Calculated properties

Q: What does DFT-PBE give for Ag2SeS [R-3m]?
A: The N(E) within ~0.2 eV of EF is 0.553 states/eV per atom and the average Fermi velocity is 6.590 10⁵ m/s.

Q: What does PBE+D3 give for Ca2OF2 [Cmmm]?
A: The volume is 14.8 Å³/atom.

Q: What does DFT-PBE give for YAl5N6 [R32]?
A: The formation energy per atom is -1.24 eV atom⁻¹.

Task: estimate the DFT-PBEsol result for PrCrO3 [Pm-3m].
Answer: maximum local spin moment 2.354 μ_B
As measured, PrCrO3 (orthorhombic perovskite, Pnma) has an ordered moment of 2.5 μB (for Cr, neutron diffraction).

Q: What does SevenNet-0+D3(BJ) (machine-learned potential) give for W4Se7Te [P3m1] (+1.5% isotropic strain within the (0001) plane)?
A: The strain energy per atom is 6.020 meV per atom and the average of the two in-plane principal stresses (tension taken as positive) is 3.038 GPa.

Q: What does rVV10 give for C15 MgCu2?
A: The volume is 14.7 Å³/atom.
In the lab, it shows a volume of 14.42 Å³/atom (diffraction).

Q: What does PET-OMat-S+D3(BJ) (machine-learned potential) give for In2Ga6Se5S3 [P3m1] (-2.25% (0001) biaxial strain, out-of-plane dimension fixed)?
A: The strain energy per atom is 9.281 meV per atom and the average of the two in-plane principal stresses (tension taken as positive) is -2.832 GPa.

Q: What does MACE-MPA-0 (machine-learned potential) give for FePtPdNi [Pmmm]?
A: The volume is 13.7 Å³/atom.

Task: estimate the AM05 result for MgCu2-type ZrV2 (-0.5% isotropic strain within the (110) plane).
Answer: calculated band gap 0.00 eV
When unstrained ZrV2 (Fd-3m) is measured, the band gap is 0 eV (a metal, no gap).

Q: What does DFT-PBEsol give for NbV2MoS6 [R3]?
A: The cell parameter a is 5.654 Å, the cell parameter along the c axis is 17.41 Å, the mass density is 4.995 g/cm3, the mean nearest-neighbor separation is 2.356 Å, the shortest center-to-vertex distance in the Nb coordination polyhedron is 2.408 Å and the longest Nb–X distance (X = first-shell neighbor) is 2.467 Å.

Task: estimate the HSE06@PBE result for GeZrO3 [Amm2] (keeping the GeSnO3 lattice).
Answer: calculated band gap 3.52 eV

Q: What does PW91 give for Ba2BiNbO6 [Pmm2] (remark: doubtful: it includes the strain energy of another functional's geometry)?
A: The formation energy per atom is -2.41 eV atom⁻¹.

Q: What does PET-OMat-S+D3(BJ) (machine-learned potential) give for Sb2STe2 [C2/m]?
A: The volume is 29.4 Å³/atom.

Q: What does DFT-PBEsol give for Au4Ag5In3 [P3m1] (remark: doubtful)?
A: The N(E) within ~0.4 eV of EF is 0.255 states/eV per atom.

Task: estimate the rigid-ion Morse (force field) result for MnZnO2 [Pmc2_1] (-3% isotropic strain within the (001) plane).
Answer: volume 12.4 Å³/atom

Task: estimate the rev-vdW-DF2 result for TiAl [Cmmm] (remark: doubtful).
Answer: average Fermi velocity 3.696 10⁵ m/s